DFT results

TaVN2 in P3m1, trigonal by PET-OMat-S (machine-learned potential) (remark: doubtful: it relaxed to a cell whose proportions differ from the given one's by over 8%) -> modulus of rigidity (Hill average) 30.11 GPa, E_Hill 86.41 GPa, single-crystal elastic constant C11 258.4 GPa, single-crystal elastic constant C12 193.2 GPa, single-crystal elastic constant C13 196.6 GPa, single-crystal elastic constant C33 304.3 GPa
Hf3S4Se2 in P-3m1, trigonal, P-3m1 site ordering, fraction of unlike pairs = 33% by PET-MAD-S 1.6+D3(BJ) (machine-learned potential) -> modulus of rigidity (Hill average) 22.58 GPa, E_Hill 55.14 GPa, single-crystal elastic constant C11 131.6 GPa, single-crystal elastic constant C12 25.92 GPa, single-crystal elastic constant C13 8.55 GPa, single-crystal elastic constant C33 28.31 GPa
Sc3AlN4 in R-3m, rhombohedral by DFT (PBE) -> modulus of rigidity (Hill average) 145.3 GPa, E_Hill 353.6 GPa, single-crystal elastic constant C11 417.6 GPa, single-crystal elastic constant C12 116.8 GPa, single-crystal elastic constant C13 87.25 GPa
IrNi2Cu2Al5 in Cm, monoclinic by PET-OMat-S (machine-learned potential) -> modulus of rigidity (Hill average) 68.17 GPa, E_Hill 176.0 GPa, Poisson's ratio (Voigt–Reuss–Hill average) 0.291, polycrystalline P-wave velocity 5.803 km/s, shear sound speed (polycrystalline) 3.153 km/s, Debye temperature from elastic constants 436.2 K
KMnSb in P4/nmm, tetragonal by DFT (PBEsol) -> modulus of rigidity (Hill average) 16.37 GPa, E_Hill 40.36 GPa, largest local spin magnetic moment μ_spin 3.727 μ_B, Poisson's ratio (Voigt–Reuss–Hill average) 0.233, polycrystalline P-wave velocity 3.296 km/s; vs experiment: ordered moment 4.1 μB (powder, for Mn, 11 K, neutron diffraction)
tungsten(VI) sulfide in Pm-3m, cubic by PET-MAD-S 1.6 (machine-learned potential) -> modulus of rigidity (Hill average) 32.47 GPa, E_Hill 89.37 GPa, single-crystal elastic constant C11 242.2 GPa, single-crystal elastic constant C12 59.38 GPa, single-crystal elastic constant C44 13.39 GPa, Poisson's ratio (Voigt–Reuss–Hill average) 0.376
calcium selenate in Cmcm, orthorhombic by DFT (PBEsol) -> modulus of rigidity (Hill average) 27.17 GPa, E_Hill 70.51 GPa, Poisson's ratio (Voigt–Reuss–Hill average) 0.298, polycrystalline P-wave velocity 5.083 km/s, shear sound speed (polycrystalline) 2.728 km/s
Mg3SSe2 in I-4m2, tetragonal by PET-OMat-S (machine-learned potential) -> modulus of rigidity (Hill average) 16.55 GPa, E_Hill 44.52 GPa, single-crystal elastic constant C11 75.22 GPa, single-crystal elastic constant C12 27.56 GPa, single-crystal elastic constant C13 41.28 GPa, single-crystal elastic constant C33 60.28 GPa
Mo4S2Se3Te3 in P3m1, trigonal by PBE+D3(BJ) -> modulus of rigidity (Hill average) 40.53 GPa, E_Hill 97.38 GPa, single-crystal elastic constant C11 175.0 GPa, single-crystal elastic constant C12 37.51 GPa, single-crystal elastic constant C13 13.88 GPa, single-crystal elastic constant C33 67.45 GPa
cobalt metal in I4/mmm, tetragonal by EAM (force field) (remark: doubtful: it relaxed to a cell whose proportions differ from the given one's by over 8%) -> modulus of rigidity (Hill average) 55.39 GPa, E_Hill 152.3 GPa, Poisson's ratio (Voigt–Reuss–Hill average) 0.375, polycrystalline P-wave velocity 5.606 km/s, shear sound speed (polycrystalline) 2.508 km/s, Debye temperature from elastic constants 377.4 K; vs experiment: Co (P63/mmc): longitudinal speed of sound 5.73 km/s (polycrystal), transverse speed of sound 3 km/s; Co (fcc + hcp): Poisson's ratio 0.32 (polycrystal, cast, mixed 33% fcc and 67% hcp); Co (hexagonal, P63/mmc): Young's modulus 209 GPa, Debye temperature 385 K (mean value); Co (ε, hexagonal, P63/mmc): shear modulus 76 GPa
strontium metaplumbate in Pm-3m, cubic, constrained to the SrTiO3 lattice by SevenNet-0 (machine-learned potential) -> modulus of rigidity (Hill average) 89.18 GPa, E_Hill 240.3 GPa, single-crystal elastic constant C11 525.1 GPa, single-crystal elastic constant C12 131.7 GPa, single-crystal elastic constant C44 49.13 GPa, Poisson's ratio (Voigt–Reuss–Hill average) 0.348
GeSSe in Cc, monoclinic by PET-OMAD-S (machine-learned potential) -> modulus of rigidity (Hill average) 14.18 GPa, E_Hill 33.95 GPa, Poisson's ratio (Voigt–Reuss–Hill average) 0.197, polycrystalline P-wave velocity 3.046 km/s, shear sound speed (polycrystalline) 1.871 km/s, Debye temperature from elastic constants 210.0 K
cubic perovskite SrNbO3 by DFT (LDA) -> modulus of rigidity (Hill average) 96.28 GPa, E_Hill 249.6 GPa, single-crystal elastic constant C11 421.4 GPa, single-crystal elastic constant C12 95.28 GPa, single-crystal elastic constant C44 66.67 GPa, Poisson's ratio (Voigt–Reuss–Hill average) 0.296
TiSiO4 in F-43m, on the lattice of SnSiO4 by DFT (r2SCAN) -> modulus of rigidity (Hill average) 33.48 GPa, E_Hill 88.86 GPa, single-crystal elastic constant C11 117.3 GPa, single-crystal elastic constant C12 69.69 GPa, single-crystal elastic constant C44 42.09 GPa
boron antimonide in P-6m2, hexagonal by rev-vdW-DF2 -> modulus of rigidity (Hill average) 29.17 GPa, E_Hill 72.87 GPa, single-crystal elastic constant C11 250.1 GPa, single-crystal elastic constant C12 84.09 GPa, single-crystal elastic constant C13 0.50 GPa, single-crystal elastic constant C33 22.23 GPa
In2BiBr in Imm2, orthorhombic by PET-OMat-S (machine-learned potential) (remark: doubtful: it relaxed to a cell whose proportions differ from the given one's by over 8%) -> modulus of rigidity (Hill average) 8.09 GPa, E_Hill 22.26 GPa, Poisson's ratio (Voigt–Reuss–Hill average) 0.376, polycrystalline P-wave velocity 2.474 km/s, shear sound speed (polycrystalline) 1.104 km/s, Debye temperature from elastic constants 116.3 K